{"compound": "HfFe2BaO6", "space_group": "R3", "method": "RPBE", "largest atomic spin magnetic moment [μ_B]": 3.858}
{"compound": "Ba2HF3", "space_group": "R3m", "system": "selenium substitutional on fluorine (Se_F) (site 3 of 3), 1 in 12", "method": "vdW-DF2", "remark": "doubtful: it includes the strain energy of another functional's geometry", "substitutional energy [eV]": 7.12}
{"compound": "NaNbO3", "system": "(10-11) film, about 9 Å thick, with S for the outermost O", "method": "PBE", "CBM depth below vacuum [eV]": 3.55}
{"compound": "CuBiSCl2", "space_group": "Cmcm", "experimental value": "a = 3.978, b = 12.763, c = 8.604 Å (orthorhombic Cmcm, precession-assisted 3D electron diffraction, on the paper's own axes)", "method": "PBE+D3(BJ)", "lattice parameter a [Å]": 4.015, "lattice parameter b [Å]": 12.53, "c [Å]": 8.451}
{"compound": "(111)-oriented NiSi2 surface", "space_group": "Fm-3m", "system": "15.6 Å film", "method": "rev-vdW-DF2", "electronic density of states near the Fermi level (within about 0.2 eV) [states/eV per atom]": 0.315}
{"compound": "(11-20)-oriented Al2CuAgO4 surface", "space_group": "P-6m2", "system": "4.4 Å film", "method": "PBE", "E_vac − E_VBM [eV]": 4.59}
{"compound": "ordered RuGe0.5Si0.5", "space_group": "P2_1", "experimental value": "RuGe0.5Si0.5 (alloy, P213): band gap = 0.2 eV (electrical transport)", "method": "PBEsol", "remark": "doubtful: the gap is so narrow that the bands may be crossed or inverted", "calculated minimum direct band gap [eV]": 0.293}
{"compound": "(11-20)-oriented Al4N3P surface", "space_group": "P3m1", "system": "4.9 Å film", "method": "LDA", "surface energy σ [J/m2]": 1.61}
{"compound": "Sr2PdO3", "space_group": "Immm", "system": "N substituting for O (next to 1 Pd), 1 in 15", "method": "LDA", "remark": "doubtful: the moment doesn't fit the electron count, so bands are partly filled on this k-mesh", "total magnetization of the cell [μ_B]": 1.138, "largest atomic spin magnetic moment [μ_B]": 0.566}
{"compound": "ordered NiGe0.25Si0.75", "space_group": "R3", "method": "PBE", "electronic density of states near the Fermi level (within about 0.4 eV) [states/eV per atom]": 0.388}
{"compound": "alpha-PtO2", "space_group": "P-3m1", "method": "vdW-DF-C09", "average electron effective mass [m0]": 0.79}
{"compound": "(100)-oriented GaMnNi2 surface", "space_group": "I4/mmm", "system": "7.6 Å film", "method": "PBE", "surface energy σ [J/m2]": 1.79}
{"compound": "Pd2PtCo3O6", "space_group": "C2/m", "system": "(100) surface, 4.9 Å film", "method": "r2SCAN", "electronic density of states near the Fermi level (within about 0.2 eV) [states/eV per atom]": 0.946}
{"compound": "TaNaKAsO6", "space_group": "F-43m", "method": "PBE", "calculated bandgap [eV]": 2.02}
{"compound": "(010)-oriented pyrite PdSe2 surface", "system": "9.4 Å film", "method": "LDA", "remark": "doubtful", "electronic density of states near the Fermi level (within about 0.2 eV) [states/eV per atom]": 0.476}
{"compound": "ZrN", "space_group": "I4/mmm", "system": "C substituting for N, under -0.75% of biaxial strain in the (001) plane, 12.5% C", "method": "LDA", "electronic density of states near the Fermi level (within about 0.4 eV) [states/eV per atom]": 0.307}
{"compound": "Si2CGe", "space_group": "P3m1", "system": "(11-20) surface, 5.1 Å film", "method": "PBE", "electronic density of states near the Fermi level (within about 0.2 eV) [states/eV per atom]": 0.424}
{"compound": "(001)-oriented SrSi2 surface", "space_group": "P4_332", "system": "6.6 Å film", "method": "SCAN", "work function [eV]": 3.43}
{"compound": "BaPd2SbBi", "space_group": "Pmm2", "system": "(010) surface, 12.2 Å film", "method": "r2SCAN", "work function [eV]": 3.76}
{"compound": "Bi3Sb3Se4Te5", "space_group": "Cm", "system": "sheet, 2 layers", "method": "PBE+D3(BJ)", "cleaving energy [J/m2]": 0.42}
{"compound": "α-MoO3", "space_group": "Pnma", "method": "r2SCAN+rVV10", "average electron effective mass [m0]": 1.01}
{"compound": "(001)-oriented cristobalite-type GeO2 surface", "space_group": "P4_12_12", "system": "9.0 Å film", "method": "PBE", "CBM depth below vacuum [eV]": 5.81}
{"compound": "Ta8Co3Ni", "space_group": "P422", "method": "PBEsol", "electronic density of states near the Fermi level (within about 0.4 eV) [states/eV per atom]": 0.922}
{"compound": "ordered Na0.5Li1.5S", "space_group": "Fd-3m", "system": "zinc substitutional on sodium (Zn_Na), 1 in 4", "method": "r2SCAN", "remark": "doubtful", "mean distance between the dopant and its 12 nearest neighbours [Å]": 2.712, "relative change in volume per atom [%]": 0.428}